HgMgTe10 [C2/m], at 4 GPa; PW91; calculated energy band gap 0.0 eV
Ga3P2N [Cmc21], +2.4% uniaxial strain along [001]; DFT-LDA; CBM effective mass 0.12 m₀
ZrHf3O8 [Pmm2]; DFT-LDA; crystallographic density Dx 9.855 g/cm3; mean nearest-neighbour (NN) spacing 2.055 Å; lattice parameter a 3.536 Å; lattice parameter b 7.071 Å; lattice constant c 5.085 Å; average distance from the Zr site to its 4 nearest neighbors 2.068 Å
SnLi4SiAs4 [Amm2]; DFT (PBE); DOS near EF (about ±0.2 eV) 0.273 states/eV per atom
413 MAX phase AlTi4N3; DFT-LDA; ΔHf -2.0 eV per atom
Al5In2As5Sb2 [R3m]; GFN1-xTB (tight binding); V/N 24 Å³/atom
La5Si3 [P63/mcm]; DFT (PBEsol); V/N 29 Å³/atom; vs experimental value: La5Si3 (I4/mcm): volume 28.05 Å³/atom (diffraction)
AgLiSe [P4/nmm], +2% biaxial strain in the (001) plane, other dimensions held; PBE0; calculated energy band gap 1.9 eV
MoWO6 [Amm2]; DFT (PBEsol); distance from molybdenum to the furthest atom in its first coordination sphere 1.885 Å
SnCdCu2 [P-6m2], +1.2% biaxial strain in the (11-20) plane; DFT (PBE); lattice parameter a 4.220 Å; lattice constant c 5.063 Å; crystallographic density Dx 7.743 g/cm3; mean nearest-neighbour (NN) spacing 2.626 Å; minimum first-shell distance around Sn 2.727 Å; distance from tin to the furthest atom in its first coordination sphere 2.728 Å
Pb4Sn2Nb2O13 [Imm2]; DFT (PBE); CBM effective mass 0.33 m₀
NiCu11 [P-6m2]; DFT (PBE); ΔHf 0.0 eV per atom
Mo2SeTe3 [P3m1], -1.5% biaxial strain in the (0001) plane; PBE+D3(BJ); V/N 22 Å³/atom
AlInCu2O4 [Imm2], -0.5% biaxial strain in the (100) plane; DFT (PBE); distance from aluminum to the furthest atom in its first coordination sphere 2.008 Å; strain perpendicular to the (100) plane 0.420 %
S (sulfur) [P3221], at 4.5 GPa; revPBE+D3; CBM effective mass 0.79 m₀
PtLi [Pm-3m]; r2SCAN meta-GGA; DOS near EF (about ±0.2 eV) 0.325 states/eV per atom; mean Fermi speed 10.89 10⁵ m/s; shear modulus (VRH average) 48.21 GPa; VRH Young's modulus 127.8 GPa; second-order elastic constant C11 157.7 GPa; second-order elastic constant C12 104.6 GPa
LiNbS3 [R3c]; mBJ (remark: doubtful: the result may have an error that comes from the set-up or the analysis); CBM effective mass 0.67 m₀
NbHf2 [P-3m1], at 1 GPa; PET-OMAD-S (machine-learned potential); V/N 20 Å³/atom
Cd3ZnS4 [Pm], -1% biaxial strain in the (001) plane; Stillinger-Weber (force field); E_strain 2.043 meV atom⁻¹; average in-plane normal stress (+ tensile, − compressive) -1.400 GPa
NiCoRuCu [F-43m]; PBE+rVV10L; ΔHf 0.3 eV per atom
Hg2Mg3S2Se3 [R3m]; DFT (PBEsol) (remark: doubtful: the gap is so narrow that the bands may be inverted); CBM effective mass 0.06 m₀
ScSn2BiO6 [Imm2]; optB86b-vdW (remark: doubtful: the gap is so narrow that the bands may be inverted); harmonic mean of the directional hole effective masses 0.930 m₀
beta-silicon nitride [P63/m], started as P63/m; DFT (PBEsol); softest optical mode frequency at q = 0 (negative if unstable) 174.0 cm^-1; ε∞ (isotropic average) 4.311; vs experimental value: electronic permittivity 4
Sr3P4 [Fdd2]; DFT (PBEsol) (remark: doubtful); harmonic mean of the directional hole effective masses 1.058 m₀
Al2InLuO6 [Cm]; HSE06 hybrid DFT; calculated energy band gap 4.9 eV
AlIn2BAs4 [Cm]; PET-OMAD-S (machine-learned potential) (remark: without LO-TO splitting); highest optical phonon frequency at Γ 524 cm^-1
TlAgKCsCl6 [P4/nmm]; DFT (PBE) (remark: doubtful: it includes the strain energy of another functional's geometry); ΔHf -1.3 eV per atom
B2 AlIr; SCAN (remark: doubtful); DOS near EF (about ±0.2 eV) 0.214 states/eV per atom
PbLi2 [Fd-3m]; DFT-LDA; ΔHf -0.2 eV per atom
Pb2SSe, 2D form; DFT (PBEsol) (remark: doubtful); valence band maximum below the vacuum level 4.3 eV
nitratine (sodium nitrate) [R-3c], +1.5% biaxial strain in the (0001) plane; HSE06@PBE; calculated energy band gap 5.2 eV
TiHfSr2O6 [Fm-3m]; DFT (PBE); lattice parameter a 8.076 Å; crystallographic density Dx 6.275 g/cm3; mean nearest-neighbour (NN) spacing 2.157 Å; minimum first-shell distance around O 1.971 Å; distance from oxygen to the furthest atom in its first coordination sphere 2.067 Å